First-principles data

Task: estimate the r2SCAN+U+rVV10 result for Cs3CoO3 (space group Cmcm, #63).
Answer: calculated minimum direct band gap 2.29 eV

Task: estimate the r2SCAN+rVV10 result for Cs6AuH5 (space group C2/m).
Answer: ΔE(VB1–VB2) 0.21 eV

Task: estimate the r2SCAN result for ScCuGa5 (space group P4/mmm).
Answer: B0 86 GPa

Task: estimate the r2SCAN result for Ca3Cu7Al2 (space group R-3m, #166).
Answer: ħω_p 3.99 eV, root mean square (RMS) electron velocity on the Fermi surface 5.18 ×10⁵ m/s, product of electrical resistivity ρ and carrier mean free path λ 18.0 ×10⁻¹⁶ Ω m², lowest Drude plasma frequency 3.80 eV, ħω_p (max) 4.34 eV and resistivity × MFP along the best axis 15.3 ×10⁻¹⁶ Ω m²

Q: What does r2SCAN+rVV10 shifted to the HSE06 gap give for TlBeCl3 (space group C2/m, #12)?
A: The n(0) is 1.89, the clamped-ion dielectric permittivity ε(∞) is 3.58, the index of refraction at 589 nm is 1.93, the Δn (long-wavelength limit) is 0.026, the Δn at 589 nm is 0.028 and the Abbe's number is 32.

Task: estimate the r2SCAN result for AgZn4Ga5 (space group C2/m, #12).
Answer: reflectance at a wavelength of 450 nm 84 %, reflectance at a wavelength of 550 nm 84 %, reflectance at a wavelength of 633 nm 84 % and reflectance at a wavelength of 650 nm 84 %

Q: What does r2SCAN with spin–orbit coupling give for C10H8O2 (space group P-1, #2)?
A: The Eg (r2SCAN+SOC) is 3.80 eV.

Q: What does r2SCAN give for VMn2As (space group Fm-3m, #225) (remark: may be wrong, to judge by measurements)?
A: The average vanadium spin moment with its induced spin polarisation included is 2.72 Bohr magnetons and the average manganese spin moment with its induced spin polarisation included is 3.49 Bohr magnetons.

Task: estimate the r2SCAN result for La2YPd2 (space group P4/mbm, #127).
Answer: 5d orbital population per La atom (occupied states) 2.2, La 5d-band center vs. EF (occupied states) -1.94 eV, 4f orbital population per La atom (occupied states) 0.2, La 4f-band center vs. EF (occupied states) -1.94 eV, 4d orbital population per Y atom (occupied states) 1.8 and Y 4d-band center vs. EF (occupied states) -1.39 eV

Task: estimate the r2SCAN result for PdCu5 (space group Cmmm, #65).
Answer: shear modulus μ 55.5 GPa, Young's modulus 150 GPa, negative ratio of transverse to axial strain 0.35, ρ_calc 9.72 g cm⁻³, bulk modulus (K) 167 GPa and universal anisotropic index 1.6

Q: What does r2SCAN+rVV10 give for AgGeO3 (space group Pmma)?
A: The 2p orbital population per O atom (occupied states) is 5.0 and the VBM-referenced center of mass of the occupied O 2p partial DOS is -3.72 eV.

Task: estimate the r2SCAN result for La3IrAg (space group P-1, #2).
Answer: volume 30 A^3/atom

Q: What does r2SCAN+U give for cesium manganate (space group Cc, #9)?
A: The electron mass in a direction 9° away from the perpendicular to the b–c plane is 4.9 m_0 and the electron mass 9° off the c-axis is 36 m_0.

Task: estimate the r2SCAN+rVV10 result for Y3NTe3 (space group Pnma, #62).
Answer: shortest Y–N bond length 2.18 Å and shortest Y–Te bond length 3.01 Å

Task: estimate the r2SCAN+rVV10 result for K2Au2NpSe4 (space group C2/m, #12).
Answer: magnitude of ms(Np) with SOC 2.95 Bohr magnetons and net spin moment with SOC 2.88 μB per formula unit

Task: estimate the r2SCAN+rVV10 result for ulexite (NaCaB5O6(OH)6·5H2O).
Answer: E_form -1.8 eV/atom

Task: estimate the r2SCAN result for C36 HfFe2 (space group P63/mmc, #194).
Answer: net magnetization 1.2 μB per atom
Experiment gives HfFe2 (Fd-3m) a net moment of 1.12 μB/atom (at 4.2 K).

Q: What does r2SCAN give for CsPb2IF4 (space group P4/mmm, #123)?
A: The me* in the ab plane is 0.30 m_0 and the me*[001] is 0.69 m_0.

Q: What does r2SCAN give for ZrFe2P2 (space group I4/mmm)?
A: The avg. Bader charge (Zr) is 1.73 e, the avg. Bader charge (Fe) is 0.01 e and the avg. Bader charge (P) is -0.88 e.

Q: What does r2SCAN with spin–orbit coupling give for RbAuCl2 (space group P63/mmc, #194)?
A: The spin-orbit-induced spin splitting in the valence band is 0.00 meV, the valence-band linear Rashba/Dresselhaus spin-splitting coefficient is 0.00 eV Å, the energy separation of the spin-split conduction bands is 0.00 meV and the spin-splitting parameter α of the conduction band is 0.00 eV Å.

Task: estimate the r2SCAN result for Ti4Rh2N (space group Fd-3m, #227).
Answer: wavelength of the dip in reflectivity 570 nm and reflectance at the dip 49 %

Task: estimate the r2SCAN+U result for SrAcMo2O8 (space group I-4m2, #119).
Answer: E_above_hull 76 meV/atom, ρ_calc 5.14 g cm⁻³ and ΔEf with SOC -2.694 eV/atom

Task: estimate the r2SCAN result for V2Cu3Sb4 (space group P63/mmc, #194) (remark: metallic, and in good metals electrons carry most of the heat).
Answer: Pugh's ductility index (B/G) 1.81, longitudinal sound velocity 4.68 km s⁻¹, S-wave velocity VS 2.64 km s⁻¹, average elastic wave velocity vm 2.93 km s⁻¹, θ_Debye 330 K and glass limit of κ_lat 0.79 W/(m K)

Q: What does r2SCAN+rVV10 give for KAg2CuTe2 (space group C2/m)?
A: The Vzz at the K nucleus is -0.48 ×10²¹ V/m², the EFG asymmetry parameter η at the K site is 0.66, the magnitude of the K quadrupole coupling constant is 0.704 MHz, the highest-frequency K NQR line is 0.377 MHz, the Vzz at the Cu nucleus is 2.88 ×10²¹ V/m² and the EFG asymmetry parameter η at the Cu site is 0.72.